Crystal & Space group & Case & Method & Computed band gap Eg [eV] & measured \\
\hline
C10Ge7SiSn2 & C2 & - & HSE06 & 2.20 & - \\
rock-salt ClCs & Fm-3m & - & GW (G0W0 from PBE) & 7.48 & ClCs (Pm-3m): band gap = 8.3 eV \\
B32 InLi & - & - & r2SCAN & 0.00 & - \\
Se2SnSr & R-3m & - & LDA (VWN) & 0.97 & - \\
GaAl2As3 & P3m1 & - & WC & 1.05 & - \\
Al3AsP2 & Imm2 & uniaxially strained by -2.25% along [001] & r2SCAN & 1.67 & - \\
Hf3O8Zr & Cmmm & - & r2SCAN & 4.34 & - \\
VReS4 & - & sheet, -1% biaxial strain in its plane & AM05 & 1.43 & - \\